First-principles data

| formula | space group | method | volume [Å³/atom] | observed |
|---|---|---|---|---|
| LaCuO$_2$ | P2$_1$/m, no. 11 | r2SCAN+U+rVV10 | 15 | LaCuO2 (R-3m): volume = 18.10 Å³/atom (diffraction) |
| NiPt$_3$Si$_4$ | P2$_1$/m, no. 11 | r2SCAN | 14 | - |